Calculated properties

strontium nitrate (#205) by MS2 -> lattice constant a 7.794 Å [experimental value: a = 7.81 Å (diffraction)]
HfRh (Pm-3m) by rev-vdW-DF2 -> lattice constant a 3.248 Å [experimental value: a = 3.227 Å (diffraction)]
BaGa2Ge2O8 (P21/c) by r²SCAN+rVV10 -> lattice constant a 8.829 Å, lattice constant b 9.895 Å, lattice constant c 9.198 Å, cell angle β 90.21 degrees
ilmenite iron(II) titanate (#148) by vdW-DF3-opt2 -> lattice constant a 5.048 Å, lattice constant c 13.935 Å [experimental value: a = 5.082, c = 14.027 Å (ilmenite)]
LaAu2Ge2 (I4/mmm) by PBE0 -> lattice constant a 4.472 Å, lattice constant c 10.449 Å [experimental value: a = 4.422, c = 10.45 Å (ThCr2Si2-type tetragonal, 300 K, powder XRD)]
alpha-niobium dioxide by vdW-DF2 -> lattice constant a 13.991 Å, lattice constant c 6.158 Å [experimental value: a = 13.7, c = 5.99 Å (powder neutron diffraction)]
dicalcium magnesium disilicate (#113) by vdW-DF3-opt2 -> lattice constant a 7.828 Å, lattice constant c 4.987 Å [experimental value: a = 7.843, c = 5.01 Å (akermanite (melilite type))]
CeMoO4Cl (#7) by HSE06+D3 (remark: D3 may have made this false) -> lattice constant a 9.459 Å, lattice constant b 5.773 Å, lattice constant c 7.847 Å, cell angle β 90.02 degrees
LiYbW2O8 (P2/c) by RPBE -> lattice constant a 5.049 Å, lattice constant b 6.135 Å, lattice constant c 11.086 Å, cell angle β 114.75 degrees
NaGe3P3 (Pmc21) by r²SCAN-L -> lattice constant a 3.630 Å, lattice constant b 8.381 Å, lattice constant c 10.428 Å [experimental value: a = 3.628, b = 8.407, c = 10.332 Å (93 K, diffraction, on the paper's own axes)]
LiSAF (#163) by DFT (r2SCAN) -> lattice constant a 5.060 Å, lattice constant c 10.295 Å [experimental value: a = 5.07, c = 10.19 Å (single crystal)]
Na2MnGe2Se6 (I4/mcm) by revTPSS -> lattice constant a 7.798 Å, lattice constant c 18.961 Å [experimental value: a = 7.772, c = 19.077 Å (153 K, diffraction)]